{"compound": "GeSb2Se2Te2", "space_group": "Cm", "system": "Bi substituting for Te (next to 3 Ge and 3 Sb), 1 in 12", "method": "DFT-LDA", "remark": "doubtful: it includes the strain energy of another functional's geometry", "substitutional energy [eV]": 0.53}
{"compound": "orthorhombic Hg3S2Se", "space_group": "Cmc2_1, no. 36", "system": "(010) surface, t_film = 3.6 Å", "method": "DFT (PBEsol)", "conduction band minimum below the vacuum level [eV]": 4.44}
{"compound": "orthorhombic Sn2Ni8Sb", "space_group": "Immm, no. 71", "system": "(001) surface, t_film = 10.9 Å", "method": "HSE06 hybrid DFT", "remark": "doubtful: it includes the strain energy of another functional's geometry", "surface formation energy [J/m²]": 1.81}
{"compound": "HfTiSnS6", "space_group": "Cm", "system": "neutral S vacancy (next to 1 Sn and 2 Ti), 27-atom cell, from the pure elements", "method": "rVV10", "E_f [eV]": 1.42}
{"compound": "Au3Cu4InSn8", "space_group": "P3m1", "system": "neutral Sn vacancy (site 4 of 8), 48-atom cell, from the pure elements", "method": "HSE06 hybrid DFT", "remark": "doubtful: it includes the strain energy of another functional's geometry", "E_f [eV]": 1.32}
{"compound": "monoclinic KGeF3", "space_group": "P2_1/m, no. 11", "system": "(100) surface, t_film = 13.5 Å", "method": "r2SCAN+SOC", "ionization potential [eV]": 5.42}
{"compound": "orthorhombic Pt5IrMo2", "space_group": "Amm2, no. 38", "method": "HSE06 hybrid DFT", "density of electronic states g(E) within roughly 0.4 eV on either side of the Fermi level [states/eV per atom]": 0.519}
{"compound": "orthorhombic CuSc2Y", "space_group": "Cmcm, no. 63", "system": "(110) surface, t_film = 4.2 Å", "method": "vdW-DF2", "remark": "doubtful: it includes the strain energy of another functional's geometry", "surface formation energy [J/m²]": 1.28}
{"compound": "Si2Te3", "system": "atomically thin sheet", "method": "HSE06 hybrid DFT", "remark": "doubtful", "electron work function [eV]": 4.93}
{"compound": "orthorhombic SnAg5Sc6", "space_group": "Immm, no. 71", "method": "MACE-MPA-0 (machine-learned potential)", "formation enthalpy [eV atom⁻¹]": -0.35}
{"compound": "trigonal ZnCd2Se3", "space_group": "P3m1, no. 156", "system": "(11-20) surface, t_film = 10.5 Å", "method": "r2SCAN+rVV10", "ionization potential [eV]": 5.95}
{"compound": "orthorhombic BaSO4", "space_group": "Pnma, no. 62", "method": "r2SCAN+D3(BJ)", "cell volume per atom [Å³/atom]": 14.3, "measured": "volume = 14.45 Å³/atom (diffraction)"}
{"compound": "orthorhombic TaLaO4", "system": "(110) surface, t_film = 3.8 Å", "method": "DFT (PBEsol)", "calculated energy band gap [eV]": 4.29}
{"compound": "hexagonal PdBaP", "space_group": "P-6m2, no. 187", "method": "PET-MAD-S 1.6 (machine-learned potential)", "G_VRH [GPa]": 30.09, "Young's modulus E in the Hill approximation [GPa]": 79.04, "C11 [GPa]": 121.5, "C12 [GPa]": 73.01, "C13 [GPa]": 35.61, "C33 [GPa]": 111.6}
{"compound": "tetragonal Bi2GaIn", "space_group": "I-42d, no. 122", "method": "r2SCAN meta-GGA", "cell volume per atom [Å³/atom]": 35.2}
{"compound": "PtN2", "system": "(001) film, about 12 Å thick, with As for the outermost N", "method": "r2SCAN meta-GGA", "ionization potential [eV]": 4.60}
{"compound": "monoclinic Sn4CuAg2Co", "space_group": "P2/m, no. 10", "system": "neutral Co_Ag (next to 2 Co and 6 Sn), 32 atoms per supercell, pure elements as reference", "method": "PET-OMat-S (machine-learned potential)", "E_f [eV]": 0.22}
{"compound": "cubic InAuSb", "space_group": "F-43m, no. 216", "system": "(110) surface, t_film = 7.1 Å", "method": "DFT (PBEsol)", "electron work function [eV]": 4.51}
{"compound": "HfAuIn", "space_group": "Cmcm", "system": "(001) surface, 8.4 Å film", "method": "PET-OMAD-S (machine-learned potential)", "surface formation energy [J/m²]": 1.32}
{"compound": "monoclinic KPO2H2", "space_group": "C2/c, no. 15", "system": "neutral V_H, 24 atoms per supercell, pure elements as reference", "method": "DFT-LDA", "remark": "doubtful: it includes the strain energy of another functional's geometry", "E_f [eV]": 1.63}
{"compound": "monoclinic IrHgCl6", "space_group": "C2, no. 5", "method": "rev-vdW-DF2", "remark": "doubtful", "formation enthalpy [eV atom⁻¹]": -0.63}
{"compound": "Mg2CdZn2Se5", "space_group": "Imm2", "method": "HSE06 hybrid DFT", "calculated energy band gap [eV]": 2.38}
{"compound": "AgAlO2", "space_group": "P63/mmc", "system": "Pd substituting for Al, 1 in 8", "method": "PBEsol+SOC", "remark": "doubtful: the moment doesn't fit the electron count, so bands are partly filled on this k-mesh", "total spin moment per cell [Bohr magnetons]": 0.600, "max. atomic spin moment m_s [Bohr magnetons]": 0.309, "largest absolute orbital contribution to an atom's magnetic moment [Bohr magnetons]": 0.033}
{"compound": "rhombohedral Y4SeS2", "space_group": "R-3m, no. 166", "system": "(11-20) surface, t_film = 5.8 Å", "method": "BEEF-vdW", "density of electronic states g(E) within roughly 0.2 eV on either side of the Fermi level [states/eV per atom]": 0.882}
{"compound": "Mg4Pt5Sn6", "space_group": "Cm", "system": "neutral Mg vacancy (site 4 of 4), 45-atom cell", "method": "DFT (PBEsol)", "density of electronic states g(E) within roughly 0.4 eV on either side of the Fermi level [states/eV per atom]": 0.416}
{"compound": "Ba2AuP", "space_group": "R-3m", "system": "(11-20) surface, 13.9 Å film", "method": "HSEsol+SOC", "calculated E_g^dir [eV]": 0.935}
{"compound": "tetragonal FeRuLaP2", "space_group": "I-4m2, no. 119", "system": "(100) surface, t_film = 5.9 Å", "method": "HISS", "electron work function [eV]": 4.29}
{"compound": "tetragonal Zn2CdSeTe2", "space_group": "I-4m2, no. 119", "system": "(100) surface, t_film = 10.7 Å", "method": "TASK", "conduction band minimum below the vacuum level [eV]": 3.01}
{"compound": "NiSe", "system": "(0001) film, about 8 Å thick, with S for the outermost Se", "method": "HSE06 hybrid DFT", "electron work function [eV]": 5.46}
{"compound": "orthorhombic SrHN", "space_group": "Cmcm, no. 63", "system": "(001) surface, t_film = 13.6 Å", "method": "HISS", "ionization potential [eV]": 3.55}
{"compound": "tetragonal Ga5RhLa", "space_group": "P4/mmm, no. 123", "system": "neutral B_i, 28 atoms/cell", "method": "r2SCAN meta-GGA", "maximum atomic displacement in the host lattice [Å]": 0.885}
{"compound": "tetragonal CoRh2Cr", "space_group": "I4/mmm, no. 139", "system": "(100) surface, t_film = 3.7 Å", "method": "HSE06 hybrid DFT", "electron work function [eV]": 4.39}